Simulation summary

CrB-type CaSi (Cmcm), -3% strain along the [100] axis, no transverse cell relaxation by SevenNet-0 (machine-learned potential) (remark: without LO-TO splitting) => highest phonon wavenumber at q = 0 (without LO–TO splitting) 300 1/cm; vs experimental value: CaSi (Cmcm): highest zone-centre phonon = 355.9 cm⁻¹ (film, micro-Raman at room temperature)